| Crystal | Symmetry | System | Theory | Remark | Result | measured |
|---|---|---|---|---|---|---|
| Ti5Se4 | I4/m | neutral Se interstitial, 27-atom cell, Ti-rich | DFT (r2SCAN) | - | energy of formation 5.62 eV | - |
| CaGe2MgSi2 | R3m | neutral Ge_Si center (site 1 of 2), supercell size: 24 atoms | RPBE | - | electronic density of states near the Fermi level (within about 0.4 eV) 0.203 states/eV per atom | - |
| 3R-molybdenum diselenide | R3m | two-dimensional crystal, 1L nanosheet | PBE+D3(BJ) | - | average nearest-neighbour interatomic distance 2.531 angstrom; vertical distance between the top and bottom atoms 3.354 angstrom; unit-cell parameter a 3.283 angstrom | - |
| scandium(III) telluride | R-3m | two-dimensional crystal, 1L nanosheet | PBE+D3(BJ) | - | average nearest-neighbour interatomic distance 2.864 angstrom; vertical distance between the top and bottom atoms 6.901 angstrom; unit-cell parameter a 4.079 angstrom | - |
| Ni3Sn2Sb2 | C2/m | (001) surface, 10.1 Å film | MACE-MPA-0 (machine-learned potential) | - | surface energy σ 0.59 J/m² | - |
| ordered In0.6Ga0.4As | I-4m2 | (100) surface, 6.4 Å thin film | DFT (LDA) | - | E_vac − E_CBM 4.64 eV | - |
| ordered PbS0.5Se0.5 | R-3m | - | DFT (r2SCAN) | doubtful: it includes the strain energy of another functional's geometry | formation enthalpy -0.69 eV per atom | - |
| Cu3Au-type Ir3Sc | - | (111) surface, 9.0 Å thin film | DFT-PBEsol | - | work function 4.64 eV | - |
| C3NbTaTi | P3m1 | Zr_Nb center, 1/4 substitution | DFT-PBE | - | unit-cell parameter a 3.151 angstrom; unit-cell edge length c 7.700 angstrom; average nearest-neighbor distance at the 6-coordinate dopant site 2.277 angstrom; relative change in volume per atom 1.188 % | - |
| In2Ga2SSe3 | P3m1 | - | PBE+D3(BJ) | - | unit-cell parameter a 3.852 angstrom; unit-cell edge length c 16.24 angstrom | - |
| ordered LiCd0.5Zn0.5P | R3m | (11-20) surface, 4.2 Å thin film | PBE0@PBE | - | theoretical minimum direct band gap 2.814 eV | - |
| O1-cobalt dioxide | - | two-dimensional crystal, 3 monolayers | optB88-vdW | - | work function 8.10 eV | - |
| Hf6NiSb2 | P31m | Cd_Sb center, 1/6 substitution | DFT-PBE | - | unit-cell parameter a 7.782 angstrom; unit-cell edge length c 3.569 angstrom; average nearest-neighbor distance at the 9-coordinate dopant site 3.006 angstrom; relative change in volume per atom 0.042 % | - |
| Mo5W | P2/m | (100) surface, 10.9 Å thin film | DFT-PBEsol | - | electronic density of states near the Fermi level (within about 0.2 eV) 0.618 states/eV per atom | - |
| W2C | Pbcn | (001) surface, 7.8 Å film | DFT-PBEsol | - | average nearest-neighbour interatomic distance 2.076 angstrom; height difference between the highest and lowest nuclei in the film 6.351 angstrom; shortest interatomic distance 2.058 angstrom | - |
| As2Ga3Sb | Imm2 | - | PET-OMAD-S (machine-learned potential) | - | formation enthalpy -0.24 eV per atom | - |
| β-N2SZr2 | - | - | DFT-PBEsol | - | unit-cell parameter a 3.596 angstrom; unit-cell edge length c 12.72 angstrom | a = 3.602, c = 12.817 Å (powder, diffraction) |
| ordered Ta0.5Nb0.5W2.5Mo0.5 | R3m | neutral W_Ta center, 32-atom supercell, referenced to the pure elements | optB88-vdW | doubtful: it includes the strain energy of another functional's geometry | energy of formation 0.17 eV | - |
| iron monoantimonide | P6_3/mmc | (10-10) surface, 13.7 Å thin film | DFT-PBEsol | - | surface energy σ 1.40 J/m² | - |
| CaCo2Ge2 | I4/mmm | (101) surface, 7.4 Å thin film | optB86b-vdW | doubtful | electronic density of states near the Fermi level (within about 0.2 eV) 0.564 states/eV per atom | - |
| Nb2O5 | Pmmn | - | DFT-PBEsol | - | average volume per atom 13.8 Å³ per atom | Nb2O5 (C2/c): volume = 11.91 Å³/atom (diffraction) |
| CInZr2 MAX phase | P6_3/mmc | - | SevenNet-l3i5 (machine-learned potential) | - | average volume per atom 18.7 Å³ per atom | - |
| BiGe2Sb3Te8 | Cm | two-dimensional crystal, 2 monolayers | optB88-vdW | doubtful | E_vac − E_CBM 4.27 eV | - |
| calcium cyanamide | R-3m | neutral V_Ca center, supercell size: 32 atoms | RPBE | doubtful: the moment doesn't fit the electron count, so bands are partly filled on this k-mesh | net spin magnetization integrated over the cell 1.44 μB; maximum site-projected spin moment 0.056 μB | - |